| crystal | symmetry | case | theory | remark | result | measured |
|---|---|---|---|---|---|---|
| Mo₅NbTa₂ | No. 139 | - | SevenNet-l3i5 (machine-learned potential) | - | lowest optical phonon at the zone centre (negative if imaginary) 109.7 cm⁻¹ | - |
| As₃Ga₃Sc₁₀ | No. 189 | Sc-site Ti (TiSc) (next to 3 As, 3 Ga and 2 Sc), x_Ti = 10% | r2SCAN meta-GGA | doubtful: the average over energy may be far from the value at the Fermi level itself, and can even change the other way | density of states within about 0.4 eV of the Fermi level 0.705 states/eV per atom | - |
| BiC₂GaSc₄ (11-20) surface | No. 187 | d_slab = 5.0 Å | r2SCAN meta-GGA | - | density of states within about 0.2 eV of the Fermi level 0.294 states/eV per atom | - |
| Al₂PbSnTi₁₂ | No. 156 | - | PET-OMAD-S (machine-learned potential) | - | volume 16.9 Å³/atom | - |
| AlGa₂P₂Sb (010) surface | No. 8 | d_slab = 8.0 Å | PBEsol+D3(BJ) | - | electron affinity 4.18 eV | - |
| F₂H₂Sn | No. 4 | two-dimensional structure, thickness of 2 layers | HSEsol | - | computed smallest direct gap 5.275 eV | - |
| AgCd3PS6 | Cc | neutral Cd interstitial, 44-atom cell | r2SCAN0 | - | computed widest gap near the Fermi level 2.588 eV; computed gap between filled and empty levels 2.588 eV | - |
| InSbSe₃ | No. 36 | - | r2SCAN+D3(BJ) | - | formation energy -0.47 eV/atom | - |
| B₂Mo₃ | No. 127 | Mo-site Ge (GeMo) (6-fold site), x_Ge = 8.33% | HSE06 hybrid DFT | - | density of states within about 0.4 eV of the Fermi level 0.388 states/eV per atom | - |
| Pd2AuAl | P4/mmm | Li substituting for Pd, 1 in 16 | r2SCAN meta-GGA | - | lattice constant a 2.936 Å; lattice constant c 7.009 Å; mean distance from the doped site to its 13 nearest neighbours 2.839 Å; change in volume per atom -0.062 % | - |
| cubic BAs | F-43m | - | QSGW | - | onset of strong absorption (10 per μm) 3.902 eV; reflectance at 589 nm 26.48 %; refractive index at 589 nm 3.120; extinction coefficient at 589 nm 0.000; refractive index at 193 nm 4.838; extinction coefficient at 193 nm 4.250 | refractive index = 3.04 (at 908 nm, Fabry-Perot interference) |
| Cd₄MnSe₄Te | No. 82 | Te-site I (ITe), 1 out of 4 | r2SCAN meta-GGA | - | lattice constant a 9.781 Å; lattice constant c 6.180 Å; mean distance from the doped site to its 4 nearest neighbours 3.049 Å; change in volume per atom 1.160 % | - |
| Ir2Rh3 | P21/m | (010) surface, 7.6 Å film | PET-OMAD-S (machine-learned potential) | - | surface energy 2.86 J/m2 | - |
| Al₃Ir₂La | No. 191 | La-site Sr (SrLa), 1 out of 6 | r2SCAN-L | - | density of states within about 0.4 eV of the Fermi level 0.579 states/eV per atom | - |
| SrCuCrS3 | P21/m | - | TM | - | largest spin moment on one atom 2.897 μB | - |
| HgK₂Te₂ (110) surface | No. 12 | d_slab = 14.6 Å | PBEsol+D3 | - | ionization energy 3.48 eV | - |
| AlNO₂Zn₂ (100) surface | No. 36 | d_slab = 14.2 Å | DFT (PBEsol) | - | ionization energy 5.78 eV | - |
| Ga₂Zr | No. 65 | - | PET-OMat-S (machine-learned potential) | - | formation energy -0.57 eV/atom | - |
| Al₅Cd₆Ga₃Pt₂Sr₄ | No. 42 | - | DFT (PBEsol) | - | density of states within about 0.4 eV of the Fermi level 0.439 states/eV per atom | - |
| As₂S₂Se | No. 14 | two-dimensional structure, 1-layer-thick film | rMGGAC | - | ionization energy 6.06 eV | - |
| AgS₄Sn₂Y | No. 10 | - | MACE-MPA-0 (machine-learned potential) | - | volume 23.5 Å³/atom | - |
| Cs₃Ho₂Se₆Y | No. 12 | - | DFT (PBEsol) | not the ground state; doubtful: a reported test of magnetic order or of stability may not show what is said of it | net magnetic moment 0.67 μB/atom | - |
| AgAu₂ | No. 141 | neutral Au vacancy (VAu) (next to 4 Ag and 8 Au), Ag-rich limit, 24-atom supercell | HSE06 hybrid DFT | doubtful: it includes the strain energy of another functional's geometry | formation energy 0.56 eV | - |
| Pt₄RhV₅ (101) surface | No. 123 | d_slab = 10.6 Å | r2SCAN+SOC | - | work function 4.48 eV | - |
| Ba₂MgO₃ (001) surface | No. 15 | d_slab = 18.7 Å | HISS | - | ionization energy 5.43 eV | - |
| AlHf₂Ru₄Ti | No. 47 | - | MACE-MPA-0 (machine-learned potential) | - | shear modulus (Hill average) 109.7 GPa; Young's modulus (Hill average) 280.6 GPa; highest zone-centre vibration of the computed cell 287.7 cm⁻¹; energy of mixing from Hf3Ru4Al and Ti3Ru4Al in the Pmmm structure 21.41 meV/atom; Poisson's ratio (Hill average) 0.279; longitudinal speed of sound in a polycrystal 5.664 km/s | - |
| bcc elemental tantalum (001) surface | - | d_slab = 8.2 Å | r2SCAN+SOC | - | computed band gap 0.00 eV | bulk Ta (Im-3m): band gap = 0 eV (a metal, no gap) |
| Ga₆In₂SSe₇ | No. 156 | neutral Ga on the In site (GaIn) (site 1 of 2), 48-atom host supercell, chemical potentials taken from the elemental phases | DFT-LDA | doubtful: it includes the strain energy of another functional's geometry | formation energy -0.23 eV | - |
| Al₃Ta₂ (100) surface | No. 43 | d_slab = 6.8 Å | DFT-LDA | - | work function 4.37 eV | - |
| tin dibromide | No. 176 | neutral Sn on the Br site (SnBr) (2-fold site), 36-atom simulation cell | r2SCAN meta-GGA | - | net spin moment of the cell 1 μB; largest spin moment on one atom 0.259 μB | - |
| H₆MnNaRb₂ | No. 164 | - | revTPSS | - | net magnetic moment 0.20 μB/atom | - |
| BaLa₄ | No. 139 | neutral La vacancy (VLa) (next to 4 Ba and 8 La), La-rich limit, 25-atom supercell | HSE06 hybrid DFT | doubtful: it includes the strain energy of another functional's geometry | formation energy 1.38 eV | - |